{"compound": "Zr2NbN3", "space_group": "P-3m1", "system": "(10-10) surface, 8.4 Å film", "method": "PBEsol", "WF [eV]": 3.24}
{"compound": "Zr4AlPb", "space_group": "P-6m2", "system": "(11-20)-oriented surface, 10.0 Å thick", "method": "PBEsol", "WF [eV]": 4.19}
{"compound": "SnSTe", "system": "atomically thin sheet", "method": "PBEsol", "WF [eV]": 4.88}
{"compound": "FeCo2", "space_group": "P-3m1", "system": "(0001)-oriented surface, 12.3 Å thick", "method": "LDA", "WF [eV]": 5.30}
{"compound": "MgZr2TiBi2", "space_group": "Immm", "system": "(100)-oriented surface, 8.3 Å thick", "method": "PBEsol", "WF [eV]": 3.90}
{"compound": "niobium carbide (NbC)", "space_group": "P63/mmc", "system": "(0001)-oriented surface, 11.1 Å thick", "method": "PBE", "WF [eV]": 3.60, "measured": "NbC (Fm-3m): work function = 3.8 eV"}
{"compound": "K2PdO2", "space_group": "Immm", "system": "(010) surface, 7.9 Å film", "method": "PBEsol", "WF [eV]": 2.35}
{"compound": "MoP", "space_group": "P63/mmc", "system": "(11-20) surface, 12.9 Å film", "method": "r²SCAN", "WF [eV]": 4.59}
{"compound": "SrSnP", "system": "film, in (001) orientation,, slab thickness of about 9 Å, surface indexed in the ordered cell", "method": "WC", "remark": "doubtful", "WF [eV]": 4.60}
{"compound": "TiNiSi2", "space_group": "Pmn21", "system": "(100)-oriented surface, 5.7 Å thick", "method": "r²SCAN", "WF [eV]": 4.48}
{"compound": "β-molybdenum ditelluride", "system": "atomically thin sheet, 1L", "method": "PBE", "WF [eV]": 4.39, "measured": "MoTe2 (1T' (monoclinic), P21/m): work function = 4.5 eV (film, UPS)"}
{"compound": "OsSbS", "space_group": "P21/c", "system": "(001)-oriented surface, 11.6 Å thick", "method": "PBE", "WF [eV]": 4.57}
{"compound": "RuIrO4", "space_group": "Cmmm", "system": "(010) surface, 9.5 Å film", "method": "r²SCAN", "WF [eV]": 6.00}
{"compound": "LaScTe", "space_group": "P4/nmm", "system": "(100) surface, 11.1 Å film", "method": "PBE", "WF [eV]": 3.04}
{"compound": "NbWMoS6", "space_group": "Cm", "system": "atomically thin sheet, 2 ML", "method": "PBE+D3(BJ)", "WF [eV]": 5.88}
{"compound": "lithium aluminide (LiAl)", "system": "film, in (110) orientation,, ~11 Å thick, outermost Li replaced by Cd", "method": "LDA", "WF [eV]": 4.24}
{"compound": "RuNi", "system": "film, in (101) orientation,, ~8 Å thick ({111} of the parent cubic lattice), outermost Ni replaced by Al", "method": "PBE+SOC", "WF [eV]": 4.58}
{"compound": "3R-tantalum disulfide", "space_group": "R3m", "system": "atomically thin sheet, 2 ML", "method": "PBE", "WF [eV]": 6.04, "measured": "TaS2 (P63/mmc): work function = 5.6 eV"}
{"compound": "HfNi2Si2", "space_group": "I4/mmm", "system": "(100)-oriented surface, 5.6 Å thick", "method": "revPBE", "WF [eV]": 4.27}
{"compound": "δ′-NbN", "space_group": "P63/mmc", "system": "(11-20) surface, 6.0 Å film", "method": "r²SCAN", "WF [eV]": 3.79, "measured": "NbN (phase not stated): work function = 3.92 eV"}
{"compound": "CoNiAl2", "space_group": "I4/mmm", "system": "(100)-oriented surface, 4.1 Å thick", "method": "PBE", "WF [eV]": 4.74}
{"compound": "NbZrS2Te2", "space_group": "P2/m", "system": "atomically thin sheet, 2 ML", "method": "r2SCAN+D3(BJ)", "WF [eV]": 4.89}
{"compound": "HgSiCSe", "system": "neutral Se antisite on the Si site in a sheet, biaxial strain ε∥ = +1.5%, cell size 36 atoms", "method": "revPBE+D3(BJ)", "remark": "doubtful", "WF [eV]": 3.99}
{"compound": "YScN2", "space_group": "P4/mmm", "system": "(110)-oriented surface, 21.3 Å thick", "method": "WC", "WF [eV]": 2.97}